Simulation summary

InGaSSe, 2D slab, -1.5% biaxial strain in its plane | DFT-PBE (remark: without LO-TO splitting) | ω_max(Γ) 315 cm⁻¹
defect chalcopyrite CdAl2S4 in I-4 | rev-vdW-DF2 | volume per atom 22 Å³/atom; vs experiment: volume 22.82 Å³/atom (diffraction)
AgSbAsI in Pmc21 | DFT-PBEsol | ΔHf 0.2 eV/atom
ZrSnS4 in P-3m1, on the lattice of ZrSnSe4 | DFT-HSE06 | calculated minimum direct band gap 2.518 eV
Ba2ZrTiO6 in P4/mmm | GLLB-SC | calculated minimum direct band gap 3.975 eV
Mg4CdSnO6 in P-3m1 | DFT-PBE | volume per atom 12 Å³/atom
karelianite (V2O3) | r²SCAN+rVV10 | magnetic moment 0.8 μ_B/atom
InScO3 in P3m1, +2.4% biaxial strain in the (11-20) plane, other dimensions held | vdW-DF-cx (remark: doubtful) | directional harmonic mean hole mass ⟨1/mh*⟩⁻¹ 0.859 m_0
PbB2GeO6 in R-3 | DFT-PBEsol | calculated energy gap 3.7 eV
WMoS2Te2, 2D slab, +4.8% biaxial strain in its plane | PET-OMAD-S (machine-learned potential) | total energy per atom referenced to zero strain 49.46 meV atom⁻¹ | avg. in-plane σ2D (tension > 0) 4.843 N/m
CsCl-type MgPd in Pm-3m | AM05 (remark: without LO-TO splitting) | ω_max(Γ) 250 cm⁻¹
MnNi3Al2 in P4/mmm, -1.5% uniaxial strain along [100] | DFT (LDA) | DOS within ~0.2 eV of EF 0.569 states/eV per atom | near-EF spin polarization -20.07 % | maximum spin magnetic moment on a single atom 3.401 Bohr magnetons
GeSnO4 in F-43m | rigid-ion Morse (force field) | volume per atom 25 Å³/atom
Ti4Co7Si6 in Im-3m | AM05 | calculated energy gap 0.0 eV
LiZnAsO4 in I-4 | DFT-PBE | mass density 3.720 g/cc | average nearest-neighbor distance 1.807 Å | a-axis length 4.877 Å | unit cell dimension c 7.929 Å | Zn-site bond length averaged over the 4 nearest neighbours 1.999 Å
Pb2TeSe in Pmc21 | rVV10 | ΔHf -0.5 eV/atom
rock-salt MgS in Fm-3m | optB88-vdW | directional harmonic mean hole mass ⟨1/mh*⟩⁻¹ 0.513 m_0
wurtzite SiC | GW (G₀W₀@PBE) | calculated energy gap 3.1 eV; vs experiment: band gap 3.33 eV (2H, indirect)
YMnSi in P4/nmm | DFT-PBEsol | magnetic moment 0.6 μ_B/atom
Pb2ZrSnO6 in P4mm | DFT-PBEsol | CBM effective mass 0.34 m_0
Pt3Ni2Ge2Si3 in Cmmm, at 8 GPa | DFT (LDA) | volume per atom 14 Å³/atom
LaTaO4 in P-4m2 | DFT-PBE (remark: doubtful) | CBM effective mass 0.86 m_0
HfZrGe2O8 in Pm | DFT-r2SCAN | ΔHf -2.7 eV/atom
Te in Pm-3m, +3.38% shear strain between [100] and [001] | DFT-PBE | DOS within ~0.2 eV of EF 0.588 states/eV per atom | average Fermi velocity 15.41 10⁵ m/s | total energy per atom referenced to zero strain 0.470 meV atom⁻¹ | stress in shear 0.164 GPa